DFT results

| compound | symmetry | functional | result | measured |
|---|---|---|---|---|
| hexagonal CaRh<sub>6</sub>Sn<sub>4</sub> | P-6m2 | Meep, on r2SCAN+rVV10 | ER of the wire-grid polarizer (WGP) at 365 nm 23.2 dB; wire-grid transmittance T at λ = 365 nm 65 % | - |
| monoclinic ScHf<sub>2</sub>N<sub>3</sub> | C2/m | r²SCAN | crystallographic density D<sub>x</sub> 10.70 g/cc; energy above the convex hull of competing phases 1 meV/atom; energy of cohesion 7.23 eV atom⁻¹; total DOS at the Fermi energy 0.23 per eV per atom | - |
| orthorhombic CsTlHg<sub>2</sub>S<sub>4</sub> | I222 | r2SCAN, harmonic | softest optical mode frequency at the Γ point (r2SCAN, negative for an unstable mode) 29 cm⁻¹; ω<sub>max</sub>(Γ) (r2SCAN, no LO-TO splitting) 353 cm⁻¹; min. cell-doubling phonon freq. (r2SCAN, imaginary as negative) 24 cm⁻¹; most negative vibrational frequency with the r2SCAN meta-GGA (0 if all frequencies are real) 0 cm⁻¹; upper limit of the r2SCAN phonon spectrum 366 cm⁻¹; average phonon frequency (r2SCAN) 144 cm⁻¹ | - |
| chalcopyrite AgInS<sub>2</sub> | - | Boltzmann equation in r2SCAN | off-diagonal share of the lattice thermal conductivity at 300 K from r2SCAN Boltzmann transport 10.76 %; lattice thermal conductivity anisotropy κ<sub>max</sub>/κ<sub>min</sub> at 300 K (r2SCAN) 1.07; minimum over directions of the r2SCAN lattice thermal conductivity (LTC) at 300 K 0.94 W/(m K); r2SCAN average phonon linewidth-to-frequency ratio at 300 K 3.1 %; direction-averaged lattice contribution to the thermal conductivity at 300 K from Boltzmann transport theory at the r2SCAN level 0.96 W/(m K) | - |
| clinoenstatite (MgSiO<sub>3</sub>) | - | r²SCAN | formation enthalpy -3.08 eV atom⁻¹ | formation enthalpy -1545 kJ/mol (298.15 K, critically selected from calorimetric and equilibrium data) |
| Ag2InGaS4 | I-4 | r2SCAN's bands fitted to HSE06's (with spin-orbit coupling) | energy gap E<sub>g</sub> of the band structure used, at the HSE06+SOC level 1.85 eV | - |
| monoclinic Ag<sub>2</sub>Ga<sub>2</sub>Te<sub>3</sub>S | C2 | strained cells' levels (r2SCAN, without spin-orbit coupling) | electron deformation potential 6.2 eV | - |
| PbZrO4 | I41/a | HSE06 | theoretical smallest direct band-gap energy E<sub>g</sub>,dir 2.97 eV; bandgap calculated with spin–orbit coupling (SOC) 3.00 eV | - |
| orthorhombic Bi<sub>2</sub>TeSe<sub>2</sub> | Pnma | r²SCAN | clamped-ion permittivity ε<sub>∞</sub> computed with the r2SCAN functional 17.45 | - |
| orthorhombic Mn<sub>3</sub>Co<sub>3</sub>Ga<sub>2</sub> | Pmmm | r²SCAN | modulus of rigidity (G) 58 GPa; elastic modulus (E) 146 GPa | - |
| orthorhombic NaCuSe<sub>2</sub> | Pnnm | strained cells' stresses (r2SCAN+rVV10) | longitudinal modulus used as AMSET input 55 GPa | - |
| orthorhombic V<sub>3</sub>GaC | Cmcm | r²SCAN | electron-phonon resistivity at 300 K 72.2 μΩ-cm | - |
| hexagonal SrPd<sub>2</sub>Zn<sub>3</sub> | P6/mmm | r²SCAN | electrical resistivity due to phonon scattering at 300 K in the direction of highest conductivity, calculated with r²SCAN 7.56 μΩ-cm; r2SCAN electrical resistivity anisotropy ratio (max/min) 2.39; phonon contribution to the resistivity at 77 K (Ziman formula, r2SCAN meta-GGA) 2.40 μΩ-cm; temperature coefficient of resistivity (TCR) due to electron-phonon scattering at 300 K, calculated with r2SCAN 0.348 % per K; r2SCAN Drude scattering time τ at 300 K 10.3 fs; r2SCAN plasma frequency 6.22 eV | - |
| cubic HfTaRe<sub>2</sub> | Fm-3m | r²SCAN | ratio of the two largest principal plasma energies (smaller/larger) 1; solar absorptance α<sub>s</sub> (flat surface) 43 %; visible light transmittance of a film 200 nm thick 0.00 %; −Re(ε)/Im(ε) at a wavelength of 555 nm 0.00; reflectance R at λ = 555 nm 46 %; reflectivity difference ΔR between polarisations at λ = 555 nm 0 points | - |
| ZnAg2GeS4 | Pc | r²SCAN | static dielectric constant ε<sub>0</sub> 9.0 | - |
| tetragonal Cu<sub>2</sub>InBSe<sub>4</sub> | I-4 | DD-r2SCANH with spin-orbit coupling | E<sub>g</sub>^dir − E<sub>g</sub> (DD-r2SCANH) 0.00 eV | - |